Simulation summary

Formula, Space group, System, Method, Remark, Result, experiment
D023 MnPd3, I4/mmm, -1% biaxial strain in the (100) plane, CHGNet 0.3.0 (machine-learned potential), -, volume 15.1 Å³ per atom, unstrained MnPd3 (I4/mmm): volume = 14.83 Å³/atom (diffraction)
Zn5Pb2S7, R3m, -, PBEsol, doubtful: the gap is so narrow that the bands may be inverted, electron effective mass 0.97 electron masses, -